Calculations on TiMnRh2 [P4/mmm, no. 123] with MACE-MPA-0 (machine-learned potential) (remark: not the ground state) yield a volume of 14.4 Å³ per atom.
With GGA-PBEsol, we obtain for Cd6STe5 [P3m1, no. 156] a volume of 32.6 Å³ per atom.
Calculations on Ag12In3Bi [Im-3m, no. 229] (ε_[001] = -1.2%, uniaxial) with PET-OMAD-S (machine-learned potential) yield a volume of 18.2 Å³ per atom.
With PET-MAD-S 1.6 (machine-learned potential), we obtain for Li2CaAg2As2 [R-3m, no. 166] (ε_[0001] = -0.75%, uniaxial) a volume of 18.7 Å³ per atom.
Calculations on ordered In0.6Al0.2Ga0.2P0.4As0.6 [Pm, no. 6] (ε_[001] = -0.8%, uniaxial) with r²SCAN yield a volume of 25.0 Å³ per atom.
Calculations on Ba2CuInO3S [P4/nmm, no. 129] with r²SCAN yield a volume of 17.8 Å³ per atom.
In the lab, FeAl (Pm-3m) shows a volume of 12.32 Å³/atom (diffraction). With GGA-PBEsol, we obtain for B2 iron monoaluminide a volume of 11.5 Å³ per atom.
With HSE, we obtain for K4NiPdSe4 [C2/m, no. 12] a volume of 26.7 Å³ per atom.